DD-RSH-CAM predicts that potassium hexafluoropalladate(IV) (K2PdF6) (P-3m1) has a theoretical widest gap in the density of states around EF of 8.653 eV and a theoretical energy separation between the highest filled and lowest empty states of 8.653 eV.

LDA predicts that a neutral Li-on-Ca antisite in LiCaCl3 (R3c) (40-atom cell) (remark: doubtful: the moment doesn't fit the electron count, so bands are partly filled on this k-mesh) has a theoretical widest gap in the density of states around EF of 5.599 eV and a theoretical energy separation between the highest filled and lowest empty states of 0.000 eV.

HSE06 gives fluorine at the oxygen position in HgO2Rb2 (I4/mmm) (sublattice concentration 1/18) a theoretical widest gap in the density of states around EF of 2.398 eV, a theoretical energy separation between the highest filled and lowest empty states of 2.398 eV, a total magnetization of the cell of 1 Bohr magnetons and a largest local magnetic moment (spin contribution) of 0.545 Bohr magnetons.

LDA gives Se substituting for S (3-fold site) in a sheet of Sc2S3 (1 in 21) a theoretical widest gap in the density of states around EF of 1.842 eV and a theoretical energy separation between the highest filled and lowest empty states of 1.842 eV.

HSE06 gives InGa3As4 (Pmm2) a theoretical widest gap in the density of states around EF of 0.938 eV and a theoretical energy separation between the highest filled and lowest empty states of 0.938 eV. In the lab, In0.25Ga0.75As (alloy, F-43m) shows a band gap of 1.18 eV (film, strained on GaAs, optical measurement).

LDA gives cadmium silicon phosphide chalcopyrite a theoretical widest gap in the density of states around EF of 1.233 eV and a theoretical energy separation between the highest filled and lowest empty states of 1.233 eV. When CdSiP2 (I-42d) is measured, the band gap is 2.2 eV (chalcopyrite, 298 K).

HSE06 gives nickel at the cadmium position in chalcopyrite cadmium silicon arsenide (sublattice concentration 1/8) (remark: doubtful) a theoretical widest gap in the density of states around EF of 1.152 eV. In experiments on undoped CdSiAs2 (chalcopyrite, I-42d), the band gap is 1.55 eV.

MS-B86bl predicts that Cs substituting for Rb in Rb2PtH6 (Fm-3m) (1 in 16) has a theoretical widest gap in the density of states around EF of 4.646 eV and a theoretical energy separation between the highest filled and lowest empty states of 4.646 eV.

GW (G0W0@PBEsol) predicts that c-Zr3N4 (I-43d) has a theoretical widest gap in the density of states around EF of 1.252 eV and a theoretical energy separation between the highest filled and lowest empty states of 1.252 eV. As measured, Zr3N4 (I-43d) has a band gap of 1.6 eV (cubic Th3P4 type, direct; spectroscopy combined with theory, soft X-ray spectroscopy).

HSE06 predicts that niobium at the magnesium position in Mg2N3P (Cmc21) (sublattice concentration 1/12) has a theoretical widest gap in the density of states around EF of 1.783 eV, a theoretical energy separation between the highest filled and lowest empty states of 1.572 eV and a total magnetization of the cell of 3 Bohr magnetons. As measured, undoped Mg2N3P (Cmc21) has a band gap of 5.0 eV (powder, diffuse reflectance).

HSE06 predicts that germanium at the thallium position in AgCl6Li2Tl (R3) (sublattice concentration 1/4) has a theoretical widest gap in the density of states around EF of 2.542 eV, a theoretical energy separation between the highest filled and lowest empty states of 0.868 eV, a total magnetization of the cell of 1 Bohr magnetons and a largest local magnetic moment (spin contribution) of 0.280 Bohr magnetons.

HSE06 predicts that a neutral cadmium monovacancy (site 1 of 4) in CdSSeZn (Pm) (32-atom simulation cell) (remark: doubtful: the run may have ended in a false, metastable or unconverged electronic or spin state) has a theoretical widest gap in the density of states around EF of 1.896 eV and a theoretical energy separation between the highest filled and lowest empty states of 0.000 eV. As measured, Cd0.5Zn0.5S0.5Se0.5 (wurtzite, P63mc) has a band gap of 2.43 eV (film, 300 K, optical transmission).

r²SCAN+rVV10 predicts that palladium at the cadmium position in zinc-blende cadmium telluride (F-43m) (sublattice concentration 1/16) (remark: doubtful) has a theoretical widest gap in the density of states around EF of 0.764 eV. In experiments on undoped CdTe (F-43m), the band gap is 1.44 eV.

r²SCAN+D3(BJ) gives carbon at the nitrogen position in AgBrH3N (P21/m) (sublattice concentration 1/12) a theoretical widest gap in the density of states around EF of 1.539 eV and a theoretical energy separation between the highest filled and lowest empty states of 0.991 eV.

r²SCAN-L predicts that Sn substituting for As in ScAsO3 (R3m) (1 in 7) has a theoretical widest gap in the density of states around EF of 2.955 eV and a theoretical energy separation between the highest filled and lowest empty states of 0.955 eV.

HISS gives Al19Ga3In2Sb24 (P3) (far configuration) a theoretical widest gap in the density of states around EF of 1.371 eV and a theoretical energy separation between the highest filled and lowest empty states of 1.371 eV.

r2SCAN predicts that a neutral scandium monovacancy in Cr2O8RbSc (C2/m) (48-atom simulation cell) (remark: doubtful: the cell, or its vacuum, may be too small for this result) has a theoretical widest gap in the density of states around EF of 1.706 eV and a theoretical energy separation between the highest filled and lowest empty states of 0.093 eV.

r2SCAN gives GeSi3 (P3m1) a theoretical widest gap in the density of states around EF of 0.556 eV and a theoretical energy separation between the highest filled and lowest empty states of 0.556 eV.

HSE06 gives a neutral magnesium monovacancy (site 1 of 2) in Cd3Mg2Se6Zn (Cm) (36-atom simulation cell) a theoretical widest gap in the density of states around EF of 1.862 eV, a theoretical energy separation between the highest filled and lowest empty states of 0.000 eV and a largest local magnetic moment (spin contribution) of 0.319 Bohr magnetons.

PBEsol predicts that Al substituting for Ga (site 4 of 5) in InGa5PAs5 (Pm) (1 in 10) has a theoretical widest gap in the density of states around EF of 0.491 eV and a theoretical energy separation between the highest filled and lowest empty states of 0.491 eV.

HSE06 gives Au3NaTe4Ti (P-43m) a theoretical widest gap in the density of states around EF of 1.425 eV and a theoretical energy separation between the highest filled and lowest empty states of 1.425 eV.

DD-RSH-CAM gives lead at the gallium position in sodium hexafluorogallate (Na3GaF6) (R-3) (sublattice concentration 1/4) (remark: doubtful) a theoretical widest gap in the density of states around EF of 4.977 eV.

HSE06 predicts that a neutral H interstitial in CaRuO4 (I41/amd) (48-atom cell) has a theoretical widest gap in the density of states around EF of 2.063 eV, a theoretical energy separation between the highest filled and lowest empty states of 2.063 eV, a total magnetization of the cell of 1 Bohr magnetons and a largest local magnetic moment (spin contribution) of 0.927 Bohr magnetons.

GW (G0W0@r²SCAN) gives stannite copper cadmium germanium selenide a theoretical widest gap in the density of states around EF of 0.221 eV and a theoretical energy separation between the highest filled and lowest empty states of 0.221 eV. In the lab, it shows a band gap of 1.29 eV (α, stannite type).